- Cd6TeS4Se (Cm): SevenNet-0 (machine-learned potential) formation energy -0.60 eV per atom
- dipotassium diselenide (P63/mmc): HSE06 volume 34.9 Å³ per atom
- B2 IrAl, (110) in-plane biaxial strain of +1.5%: r2SCAN-L (remark: doubtful) mean Fermi velocity 3.475 10⁵ m/s
- Hf2MnRh (P4/mmm), +0.8% uniaxial strain parallel to [110]: r2SCAN density of states within about 0.2 eV of the Fermi level 0.260 states/eV per atom, mean Fermi velocity 4.372 10⁵ m/s, energy relative to the unstrained cell 0.647 meV/atom, uniaxial stress, positive in tension 1.651 GPa
- Na2ThAs2 (P-3m1): PET-OMat-S (machine-learned potential) bulk modulus 42 GPa
- Fe3PdO (Pm-3m), on the lattice of Fe3PdN: r2SCAN (remark: without LO-TO splitting) highest zone-center phonon frequency 614 cm⁻¹
- HfSiGe2O8 (Cmmm): PBEsol mean electron effective mass 0.33 electron masses
- TiPtAg (I4mm), using the TiNiAg cell parameters: HSE12s calculated band gap 0.00 eV
- KYO2 (P63/mmc): TM formation energy -2.87 eV per atom
- Ag2InGaO4 (R-3m), (1,1) superlattice: LDA (remark: doubtful: it includes the strain energy of another functional's geometry) formation energy -1.38 eV per atom
- Mg4Zn2S4TeSe (Cm): PBEsol volume 23.4 Å³ per atom
- indium monoantimonide (Cmcm): HSE12s density of states within about 0.4 eV of the Fermi level 0.323 states/eV per atom
- 1T-platinum disulphide (P-3m1), (10-10) in-plane biaxial strain of -3%: optB88-vdW (remark: without LO-TO splitting) highest zone-center phonon frequency 337 cm⁻¹ [experimental value: PtS2 (P-3m1): highest zone-centre phonon = 343 cm⁻¹ (film, Raman)]
- Na2LaBiS4 (P2/m), uniaxial ε_[100] = +1.5%, ε_⊥ = 0: PBEsol (remark: without LO-TO splitting) highest zone-center phonon frequency 256 cm⁻¹
- K2PbSnCl6 (R3): LDA mean electron effective mass 1.22 electron masses
- NbNi4Ga (C2/m), +1% biaxial strain in the (010) plane: PBEsol density of states within about 0.2 eV of the Fermi level 0.702 states/eV per atom, energy relative to the unstrained cell 1.361 meV/atom, mean in-plane stress, positive in tension 1.540 GPa
- LaRu2BGe2 (P4/mmm): r2SCAN volume 16.4 Å³ per atom
- HgSnAs2 (I-42d): r2SCAN formation energy -0.05 eV per atom
- CoSi2 (I4/mcm), on the lattice of CoGe2: HSE12 density of states within about 0.4 eV of the Fermi level 0.236 states/eV per atom, highest zone-centre vibration of the computed cell 347.7 cm⁻¹
- AcKSe2 (R-3m), (0001) in-plane biaxial strain of -2%: r2SCAN+D3(BJ) energy relative to the unstrained cell 6.401 meV/atom, mean in-plane stress, positive in tension -1.538 GPa
- Sr2CaPbTe4 (P2/m), +0.5% uniaxial strain parallel to [001]: PBEsol lowest optical phonon at the zone centre (negative if imaginary) 39.47 cm⁻¹, mean electronic relative permittivity 8.149, long-wavelength refractive index (mean over directions) 2.855
- Pb3STeSe (Cmcm): HSE06 formation energy -0.50 eV per atom
- Be4Se3O (Amm2): PBEsol hole mass (harmonic mean over directions) 0.400 m_e
- GaAl2As3 (C2221): GW (G0W0 from r2SCAN) calculated band gap 2.05 eV
- SiC (P-6m2), -3% uniaxial strain along [0001], other dimensions held: HSE12 calculated band gap 2.71 eV [experimental value: unstrained SiC (4H, P63mc): band gap = 3.2 eV (indirect)]
- Zr6CdGa (Pm-3): TM density of states within about 0.2 eV of the Fermi level 0.625 states/eV per atom
- TaPt (P4/nmm), +3% biaxial strain in the (100) plane: PBEsol+SOC density of states within about 0.2 eV of the Fermi level 0.491 states/eV per atom, mean Fermi velocity 5.341 10⁵ m/s
- rutile TiO2 (P42/mnm): BEEF-vdW formation energy -3.06 eV per atom [experimental value: formation enthalpy = -945 kJ/mol (rutile, 298.15 K)]
- CaPd2AsP3 (Imm2), (001) in-plane biaxial strain of -1.2%: r2SCAN lattice constant a 5.390 Å, lattice constant b 6.981 Å, lattice constant c 7.252 Å, density 5.121 g/cm³, mean distance to the nearest neighbour 2.367 Å, shortest distance from Pd to its first shell of neighbours 2.359 Å
- MgZr2Zn (P4mm): PBEsol formation energy -0.11 eV per atom
- TiNb2RuN4 (Pmm2): PET-OMAD-S (machine-learned potential) (remark: doubtful: the cell is unstable against strain in DFT) shear modulus (Hill average) 117.5 GPa, Young's modulus (Hill average) 306.8 GPa, Poisson's ratio (Hill average) 0.305, longitudinal speed of sound in a polycrystal 7.429 km/s, transverse speed of sound in a polycrystal 3.932 km/s, elastic Debye temperature 594.3 K
- Cu2TeI6 (R-3): HSE06+D3(BJ) elastic constant C33 27.24 GPa, elastic constant C44 7.67 GPa, highest zone-centre vibration of the computed cell 179.1 cm⁻¹, Poisson's ratio (Hill average) 0.276